According to PET-OMAD-S (machine-learned potential), Ga2Sc2Zr [P4/mbm] has an elastic modulus C44 of 59.39 GPa, an isotropic Poisson ratio (VRH) of 0.287, a speed of sound (longitudinal, polycrystalline) of 4.882 km/s, an aggregate shear-wave velocity V_S of 2.670 km/s and a Debye temperature Θ_D from the average sound velocity of 329.8 K.

According to HSE06+D3, a 2D slab of BaSSe [Cmcm] (thickness of 2 layers) has an electron affinity (EA) of 3.06 eV.

According to DFT (LDA), the (101) GeSc2 surface [P4/nmm] (t_film = 10.6 Å) has a N(E) within ~0.2 eV of E_F of 1.394 states/eV per atom.

At the DFT (LDA) level, Al5CoY [P4/mmm] shows a N(E) within ~0.4 eV of E_F of 0.316 states/eV per atom.

At the DFT (LDA) level, a neutral Ta vacancy in TaNb3C2N2 [P-6m2] (32-atom cell) shows a N(E) within ~0.4 eV of E_F of 0.339 states/eV per atom.

At the DFT-PBEsol level, Ag6CaGa4 [P-6m2] shows a bulk modulus B of 88 GPa.

According to DFT-r2SCAN, As4Bi3Pt4Sb [R3] has an atomic volume of 21.4 A^3/atom.

At the DFT (LDA) level, the (001) S2Sc3Se surface [Immm] (t_film = 11.1 Å) shows a work function Φ of 3.21 eV.

At the MACE-MPA-0+D3(BJ) (machine-learned potential) level, Ag2CdGeSe2Te2 [Fmm2] shows a formation energy per atom of -0.17 eV per atom.

At the DFT-r2SCAN level, the (10-11) InOSc surface [R-3m] (t_film = 8.9 Å) shows a nearest-neighbor distance averaged over all atoms of 2.309 Å, a film thickness (nucleus to nucleus) of 7.595 Å and a shortest nearest-neighbor distance of 2.020 Å.

According to DFT-r2SCAN, Cu_Ag in AgAu5Pd2 [Pbam] (substitution level 1/4) has a N(E) within ~0.4 eV of E_F of 0.321 states/eV per atom.

At the DFT-HSE06 level, Rh_Al in H-phase AlNTi2 (with 25% rhodium) shows a N(E) within ~0.4 eV of E_F of 0.385 states/eV per atom.

At the DFT (LDA) level, V_Cd^0 (site 4 of 6) in Cd6HgS6Se [R3m] (42 atoms/cell) shows a total spin moment m_s of the cell of 0.001 μ_B and a maximum local spin moment of 0.000 μ_B.

At the DFT-r2SCAN level, the (101) Al5Ir4Nb surface [P4/mmm] (t_film = 8.7 Å) shows a computed E_g of 0.00 eV.

According to DFT-r2SCAN, CsAgCl3 [I4/mmm] has a cell length a of 7.250 Å and a lattice parameter c of 10.55 Å. In the lab, it shows a = 7.222, c = 10.824 Å (diffraction).

At the r2SCAN+SOC level, In_Sn (site 1 of 3) in AuSb3Sn4 [Pmn2_1] (substitution level 1/16) shows a N(E) within ~0.4 eV of E_F of 0.198 states/eV per atom.

At the DFT-HSE06 level, ordered Pd5Se0.5S0.5 [P-1] shows an atomic volume of 15.1 A^3/atom.

At the DFT-r2SCAN level, Cd_In (next to 3 Cu, 3 In and 8 Ni) in Cu3In4Ni5 [P3m1] (substitution level 1/12) shows a substitution energy of 0.40 eV.

At the MS0 level, Co_Rh^0 (site 2 of 2) in Al4CoRh2 [P4/mmm] (28 atoms/cell) shows a N(E) within ~0.4 eV of E_F of 0.424 states/eV per atom.

At the DFT-HSE06 level, Ba_K (site 2 of 3) in F3K3O3W [R3] (substitution level 1/12) shows a computed largest gap near E_F of 5.398 eV, a computed highest occupied to lowest unoccupied eigenvalue gap of 0.167 eV, a total spin moment m_s of the cell of 1 μ_B and a maximum local spin moment of 0.247 μ_B. In the lab, undoped F3K3O3W (phase not stated) shows a band gap of 4.3 eV (single crystal, inter-band transition energy).

According to MACE-MPA-0 (machine-learned potential), CrRh5 [P-62m] has a lowest q = 0 optical phonon frequency ν_opt (minus sign if imaginary) of 144.6 cm⁻¹.

At the DFT-r2SCAN level, V_Pd^0 (site 4 of 5) in CrPd14Te [P4/mmm] (32 atoms/cell) shows an average outward movement of the atoms coordinating the defect site of -0.054 Å and a largest atomic shift in the host crystal of 0.096 Å.

At the DFT-r2SCAN level, Mo_Ti in CsCl-type CoTi (substitution level 1/16) shows a cell length a of 2.989 Å, a ⟨d_NN⟩ (dopant site, 8-fold coordination) of 2.613 Å and a relative change in volume per atom of 0.065 %.

At the DFT-HSE06 level, the (100) CdHg2S4Zn surface [I-42m] (t_film = 11.5 Å) shows a computed lowest direct bandgap of 1.825 eV.

At the DFT-r2SCAN level, the (010) surface of MnFe4Ni [Amm2] (5.7 Å film) (remark: doubtful) shows a work function Φ of 3.94 eV.

At the PBEsol+DMFT level, Cr_Mn in HfMnPd6 [P6_3/mmc] (with 25% chromium) shows a highest long-lived on-site d-electron moment in the paramagnetic (PM) phase of 4.046 μ_B and a maximum instantaneous local moment of a d shell of 4.187 μ_B.

According to DFT (LDA), AsBa4Br5 [Immm] has an electron effective mass of 0.40 mₑ.

According to DFT-r2SCAN, As2Ba [Pc] has a cell length a of 6.623 Å, a lattice parameter b of 12.74 Å and a lattice parameter c of 8.148 Å.

At the r2SCAN+rVV10+SOC level, Se_P in PPt3Y [Pm] (substitution level 1/6) shows a N(E) within ~0.4 eV of E_F of 0.455 states/eV per atom.

At the DFT-r2SCAN level, B2FeMn [I4_1md] shows a N(E) within ~0.4 eV of E_F of 0.383 states/eV per atom, an electron spin polarization in an energy window around E_F of -26.29 % and a maximum local spin moment of 2.329 μ_B.

At the DFT-r2SCAN level, Na_Ca in α-PbO2-type calcium chloride (substitution level 1/8) shows a cell length a of 6.154 Å, a lattice parameter b of 7.772 Å, a lattice parameter c of 6.960 Å, a ⟨d_NN⟩ (dopant site, 6-fold coordination) of 2.787 Å and a relative change in volume per atom of -0.102 %.

At the AM05+U level, V_F^0 in CrF4Sr [I4/mcm] (24 atoms/cell) shows a total spin moment m_s of the cell of 17 μ_B and a maximum local spin moment of 4.102 μ_B.